Calculated properties

We ran optB86b-vdW on orthorhombic CoSi [Pnma, #62] (-0.5% uniaxial strain parallel to [010]) and found that its V/N is 11.5 Å^3/atom.
We ran WC on cubic Ca$_2$AuAs [Fm$\bar{3}$m, #225] and found that its V/N is 22.9 Å^3/atom.
We ran GGA-PBEsol on cubic NiCu$_7$ [Fm$\bar{3}$m, #225] and found that its V/N is 11.2 Å^3/atom.
We ran r2SCAN+D4 on trigonal ordered Ba$_{0.5}$Sr$_{0.5}$CaOTe [P3m1, #156] (+2.4% biaxial strain parallel to (0001)) and found that its V/N is 30.0 Å^3/atom.
We ran PET-OMat-S (machine-learned potential) on chalcopyrite CuBSe$_2$ and found that its V/N is 17.2 Å^3/atom.
We ran GGA-PBEsol on trigonal ordered Sn$_{1.25}$Si$_{0.75}$C [P3m1, #156] and found that its V/N is 17.4 Å^3/atom.
When orthorhombic SnAs$_3$ [Pmm2, #25] is calculated with MACE-MPA-0 (machine-learned potential) (remark: doubtful: it relaxed to a cell whose proportions differ from the given one's by over 8%), the V/N is 23.9 Å^3/atom.
When cubic TiAuCuZn [F$\bar{4}$3m, #216] is calculated with HSEsol, the V/N is 14.4 Å^3/atom.
When monoclinic Ba$_2$In$_2$O$_5$ [C2/m, #12] is calculated with PET-OMAD-S (machine-learned potential), the V/N is 17.0 Å^3/atom. In experiments on Ba2In2O5 (Ima2), the volume is 16.97 Å³/atom (diffraction).
We ran GGA-PBEsol on Ir (+1.6% biaxial strain parallel to (111)) and found that its V/N is 14.4 Å^3/atom. When unstrained Ir (Fm-3m) is measured, the volume is 14.15 Å³/atom (diffraction).
When tetragonal Mg$_6$NiPtPd$_4$ [I4/mmm, #139] is calculated with r²SCAN, the V/N is 15.3 Å^3/atom.
We ran GFN1-xTB (tight binding) on zincblende BP (-2% uniaxial strain parallel to [110]) and found that its V/N is 11.8 Å^3/atom. In experiments on unstrained BP (F-43m), the volume is 11.77 Å³/atom (diffraction).
We ran MACE-MPA-0 (machine-learned potential) on orthorhombic ordered LaCuAl$_{2.5}$Ga$_{0.5}$ [Amm2, #38] and found that its V/N is 19.7 Å^3/atom.
We ran PET-OMat-S (machine-learned potential) on hexagonal Ru$_5$Ni [P$\bar{6}$m2, #187] (under 10 GPa) and found that its V/N is 12.9 Å^3/atom.
When Al2Se2Te [I41md] is calculated with r²SCAN, the V/N is 28.9 Å^3/atom.
When beta1-Cu$_3$Al [Fm$\bar{3}$m, #225] is calculated with DFT-LDA, the V/N is 11.6 Å^3/atom.
We ran rVV10 on berndtite (SnS$_2$) [P$\bar{3}$m1, #164] and found that its V/N is 23.6 Å^3/atom.
We ran DFT-LDA on triclinic CuAgGeS$_2$Te [P1, #1] and found that its V/N is 21.7 Å^3/atom.
We ran GGA-PBEsol on Sn2Ge3Si3 [R3m] and found that its V/N is 24.5 Å^3/atom.
We ran r²SCAN on cubic MgZnGa [F$\bar{4}$3m, #216] and found that its V/N is 18.8 Å^3/atom.
When tetragonal AuInSn$_2$ [P4mm, #99] is calculated with PET-OMAD-S (machine-learned potential), the V/N is 23.3 Å^3/atom.
We ran rVV10 on monoclinic ZnAsS$_3$ [C2/m, #12] and found that its V/N is 21.6 Å^3/atom.
We ran HSE on monoclinic HfSi$_4$C$_5$ [Cm, #8] and found that its V/N is 11.5 Å^3/atom.
When Ta4As5P3 [P1] is calculated with r²SCAN, the V/N is 17.2 Å^3/atom.
We ran r²SCAN on tetragonal ordered In$_2$Sb$_{0.5}$P$_{0.5}$Bi [I$\bar{4}$, #82] and found that its V/N is 34.1 Å^3/atom.
When monoclinic BaSr$_5$SSe$_3$Te$_2$ [Cm, #8] (-1.6% uniaxial strain parallel to [100]) is calculated with SOGGA, the V/N is 31.6 Å^3/atom.
We ran DFT-LDA on W3Ta [Pm-3n] and found that its V/N is 16.1 Å^3/atom.
We ran PET-OMAD-S (machine-learned potential) on tetragonal InGa$_2$Sb$_3$ [I$\bar{4}$m2, #119] and found that its V/N is 30.5 Å^3/atom.
We ran HSE on KErPo2 [P63/mmc] and found that its V/N is 38.0 Å^3/atom.
We ran rigid-ion Morse (force field) on SiO2 [Ibam] (-1.2% biaxial strain in the (010) plane) and found that its V/N is 11.9 Å^3/atom. As measured, unstrained SiO2 (P3121) has a volume of 12.56 Å³/atom (diffraction).
When monoclinic Ca$_3$Tl$_3$SeS$_2$Cl$_3$ [Cm, #8] (+2% uniaxial strain parallel to [100]) is calculated with r2SCAN+rVV10, the V/N is 28.3 Å^3/atom.
When tetragonal Rh$_2$CuGe [P4/mmm, #123] is calculated with HSE, the V/N is 13.1 Å^3/atom.